Experimentally, ZnSiAs2 (I-42d) has a thermal conductivity of 14 W/(m K) (300 K).
Q: What does Boltzmann equation in r2SCAN+rVV10 give for chalcopyrite ZnSiAs2 (temperature: 300)?
A: The mean lattice thermal conductivity in r2SCAN with dispersion forces at 300 K is 22.8 W/(m K), the lattice thermal conductivity in its worst direction at 300 K by the Boltzmann equation in r2SCAN is 21.22 W/(m K), the ratio of the best direction's lattice thermal conductivity to the worst's at 300 K by the Boltzmann equation in r2SCAN is 1.11, the mean width of the phonons, as a share of their frequency, at 300 K by the Boltzmann equation in r2SCAN is 0.44 % and the share of the lattice thermal conductivity that is tunnelling between modes at 300 K by the Boltzmann equation in r2SCAN is 0.71 %.

Q: What does Boltzmann equation in r2SCAN+rVV10 give for Cs2BiSb in P2_1/c (temperature: 300)?
A: The mean lattice thermal conductivity in r2SCAN with dispersion forces at 300 K is 0.39 W/(m K), the lattice thermal conductivity in its worst direction at 300 K by the Boltzmann equation in r2SCAN is 0.31 W/(m K), the ratio of the best direction's lattice thermal conductivity to the worst's at 300 K by the Boltzmann equation in r2SCAN is 1.59, the mean width of the phonons, as a share of their frequency, at 300 K by the Boltzmann equation in r2SCAN is 4.10 % and the share of the lattice thermal conductivity that is tunnelling between modes at 300 K by the Boltzmann equation in r2SCAN is 18.00 %.

Task: estimate the Boltzmann equation in r2SCAN+rVV10 result for CuBe2AlTe4 in I-42m (temperature: 300).
Answer: mean lattice thermal conductivity in r2SCAN with dispersion forces at 300 K 18.8 W/(m K), lattice thermal conductivity in its worst direction at 300 K by the Boltzmann equation in r2SCAN 17.80 W/(m K), ratio of the best direction's lattice thermal conductivity to the worst's at 300 K by the Boltzmann equation in r2SCAN 1.09, mean width of the phonons, as a share of their frequency, at 300 K by the Boltzmann equation in r2SCAN 0.70 % and share of the lattice thermal conductivity that is tunnelling between modes at 300 K by the Boltzmann equation in r2SCAN 0.35 %

Q: What does Boltzmann equation in r2SCAN+rVV10 give for Cd8SbAsP2I4 in P1 (temperature: 300)?
A: The mean lattice thermal conductivity in r2SCAN with dispersion forces at 300 K is 0.40 W/(m K), the lattice thermal conductivity in its worst direction at 300 K by the Boltzmann equation in r2SCAN is 0.34 W/(m K), the ratio of the best direction's lattice thermal conductivity to the worst's at 300 K by the Boltzmann equation in r2SCAN is 1.31, the mean width of the phonons, as a share of their frequency, at 300 K by the Boltzmann equation in r2SCAN is 7.90 % and the share of the lattice thermal conductivity that is tunnelling between modes at 300 K by the Boltzmann equation in r2SCAN is 35.00 %.

Q: What does Boltzmann equation in r2SCAN+rVV10 give for MgBeSe2 in Pna2_1 (temperature: 300)?
A: The mean lattice thermal conductivity in r2SCAN with dispersion forces at 300 K is 14.6 W/(m K), the lattice thermal conductivity in its worst direction at 300 K by the Boltzmann equation in r2SCAN is 14.06 W/(m K), the ratio of the best direction's lattice thermal conductivity to the worst's at 300 K by the Boltzmann equation in r2SCAN is 1.08, the mean width of the phonons, as a share of their frequency, at 300 K by the Boltzmann equation in r2SCAN is 0.61 % and the share of the lattice thermal conductivity that is tunnelling between modes at 300 K by the Boltzmann equation in r2SCAN is 0.82 %.

Q: What does Boltzmann equation in r2SCAN+rVV10 give for SbTeI in C2/m (temperature: 300)?
A: The mean lattice thermal conductivity in r2SCAN with dispersion forces at 300 K is 1.14 W/(m K), the lattice thermal conductivity in its worst direction at 300 K by the Boltzmann equation in r2SCAN is 0.45 W/(m K), the ratio of the best direction's lattice thermal conductivity to the worst's at 300 K by the Boltzmann equation in r2SCAN is 4.83, the mean width of the phonons, as a share of their frequency, at 300 K by the Boltzmann equation in r2SCAN is 2.82 % and the share of the lattice thermal conductivity that is tunnelling between modes at 300 K by the Boltzmann equation in r2SCAN is 5.66 %.

Q: What does Boltzmann equation in r2SCAN+rVV10 give for RaHfSe3 in Pnma (temperature: 300)?
A: The mean lattice thermal conductivity in r2SCAN with dispersion forces at 300 K is 0.93 W/(m K), the lattice thermal conductivity in its worst direction at 300 K by the Boltzmann equation in r2SCAN is 0.48 W/(m K), the ratio of the best direction's lattice thermal conductivity to the worst's at 300 K by the Boltzmann equation in r2SCAN is 3.73, the mean width of the phonons, as a share of their frequency, at 300 K by the Boltzmann equation in r2SCAN is 5.68 % and the share of the lattice thermal conductivity that is tunnelling between modes at 300 K by the Boltzmann equation in r2SCAN is 21.43 %.

Q: What does Boltzmann equation in r2SCAN+rVV10 give for Cs2Ag2Cu2TaVTe8 in P2_1 (temperature: 300)?
A: The mean lattice thermal conductivity in r2SCAN with dispersion forces at 300 K is 0.36 W/(m K), the lattice thermal conductivity in its worst direction at 300 K by the Boltzmann equation in r2SCAN is 0.25 W/(m K), the ratio of the best direction's lattice thermal conductivity to the worst's at 300 K by the Boltzmann equation in r2SCAN is 2.26, the mean width of the phonons, as a share of their frequency, at 300 K by the Boltzmann equation in r2SCAN is 2.86 % and the share of the lattice thermal conductivity that is tunnelling between modes at 300 K by the Boltzmann equation in r2SCAN is 24.13 %.

Q: What does Boltzmann equation in r2SCAN+rVV10 give for GaAl3Sb4 in P-43m (temperature: 300)?
A: The mean lattice thermal conductivity in r2SCAN with dispersion forces at 300 K is 41.3 W/(m K), the lattice thermal conductivity in its worst direction at 300 K by the Boltzmann equation in r2SCAN is 41.28 W/(m K), the ratio of the best direction's lattice thermal conductivity to the worst's at 300 K by the Boltzmann equation in r2SCAN is 1.00, the mean width of the phonons, as a share of their frequency, at 300 K by the Boltzmann equation in r2SCAN is 0.33 % and the share of the lattice thermal conductivity that is tunnelling between modes at 300 K by the Boltzmann equation in r2SCAN is 0.39 %.

Q: What does Boltzmann equation in r2SCAN+rVV10 give for Heusler Ru2TiSn in Fm-3m (temperature: 300)?
A: The mean lattice thermal conductivity in r2SCAN with dispersion forces at 300 K is 21.1 W/(m K), the lattice thermal conductivity in its worst direction at 300 K by the Boltzmann equation in r2SCAN is 21.08 W/(m K), the ratio of the best direction's lattice thermal conductivity to the worst's at 300 K by the Boltzmann equation in r2SCAN is 1.00, the mean width of the phonons, as a share of their frequency, at 300 K by the Boltzmann equation in r2SCAN is 0.28 % and the share of the lattice thermal conductivity that is tunnelling between modes at 300 K by the Boltzmann equation in r2SCAN is 0.82 %.

Q: What does Boltzmann equation in r2SCAN+rVV10 give for ZnGaAsS in R3m (temperature: 300)?
A: The mean lattice thermal conductivity in r2SCAN with dispersion forces at 300 K is 21.4 W/(m K), the lattice thermal conductivity in its worst direction at 300 K by the Boltzmann equation in r2SCAN is 18.80 W/(m K), the ratio of the best direction's lattice thermal conductivity to the worst's at 300 K by the Boltzmann equation in r2SCAN is 1.21, the mean width of the phonons, as a share of their frequency, at 300 K by the Boltzmann equation in r2SCAN is 1.48 % and the share of the lattice thermal conductivity that is tunnelling between modes at 300 K by the Boltzmann equation in r2SCAN is 1.49 %.

Task: estimate the Boltzmann equation in r2SCAN+rVV10 result for Zn3GeAs2Se2 in P-4m2 (temperature: 300).
Answer: mean lattice thermal conductivity in r2SCAN with dispersion forces at 300 K 15.3 W/(m K), lattice thermal conductivity in its worst direction at 300 K by the Boltzmann equation in r2SCAN 11.94 W/(m K), ratio of the best direction's lattice thermal conductivity to the worst's at 300 K by the Boltzmann equation in r2SCAN 1.42, mean width of the phonons, as a share of their frequency, at 300 K by the Boltzmann equation in r2SCAN 0.93 % and share of the lattice thermal conductivity that is tunnelling between modes at 300 K by the Boltzmann equation in r2SCAN 0.80 %

Task: estimate the Boltzmann equation in r2SCAN+rVV10 result for KSrBi in Pnma (temperature: 300).
Answer: mean lattice thermal conductivity in r2SCAN with dispersion forces at 300 K 0.96 W/(m K), lattice thermal conductivity in its worst direction at 300 K by the Boltzmann equation in r2SCAN 0.67 W/(m K), ratio of the best direction's lattice thermal conductivity to the worst's at 300 K by the Boltzmann equation in r2SCAN 1.75, mean width of the phonons, as a share of their frequency, at 300 K by the Boltzmann equation in r2SCAN 2.33 % and share of the lattice thermal conductivity that is tunnelling between modes at 300 K by the Boltzmann equation in r2SCAN 8.42 %

Q: What does Boltzmann equation in r2SCAN+rVV10 give for Zn2SeS in R3m (temperature: 300)?
A: The mean lattice thermal conductivity in r2SCAN with dispersion forces at 300 K is 17.9 W/(m K), the lattice thermal conductivity in its worst direction at 300 K by the Boltzmann equation in r2SCAN is 17.53 W/(m K), the ratio of the best direction's lattice thermal conductivity to the worst's at 300 K by the Boltzmann equation in r2SCAN is 1.03, the mean width of the phonons, as a share of their frequency, at 300 K by the Boltzmann equation in r2SCAN is 1.44 % and the share of the lattice thermal conductivity that is tunnelling between modes at 300 K by the Boltzmann equation in r2SCAN is 0.67 %.

Task: estimate the Boltzmann equation in r2SCAN+rVV10 result for MgBeTe2 in I-42d (temperature: 300).
Answer: mean lattice thermal conductivity in r2SCAN with dispersion forces at 300 K 15.3 W/(m K), lattice thermal conductivity in its worst direction at 300 K by the Boltzmann equation in r2SCAN 14.08 W/(m K), ratio of the best direction's lattice thermal conductivity to the worst's at 300 K by the Boltzmann equation in r2SCAN 1.13, mean width of the phonons, as a share of their frequency, at 300 K by the Boltzmann equation in r2SCAN 0.48 % and share of the lattice thermal conductivity that is tunnelling between modes at 300 K by the Boltzmann equation in r2SCAN 0.74 %

Task: estimate the Boltzmann equation in r2SCAN+rVV10 result for CrSiS3 in R-3 (temperature: 300) (remark: without scattering by spins).
Answer: mean lattice thermal conductivity in r2SCAN with dispersion forces at 300 K 32.5 W/(m K), lattice thermal conductivity in its worst direction at 300 K by the Boltzmann equation in r2SCAN 2.96 W/(m K) and ratio of the best direction's lattice thermal conductivity to the worst's at 300 K by the Boltzmann equation in r2SCAN 15.97

Task: estimate the Boltzmann equation in r2SCAN+rVV10 result for PdSnS4 in R-3m (temperature: 300).
Answer: mean lattice thermal conductivity in r2SCAN with dispersion forces at 300 K 34.4 W/(m K), mean width of the phonons, as a share of their frequency, at 300 K by the Boltzmann equation in r2SCAN 0.90 % and share of the lattice thermal conductivity that is tunnelling between modes at 300 K by the Boltzmann equation in r2SCAN 0.00 %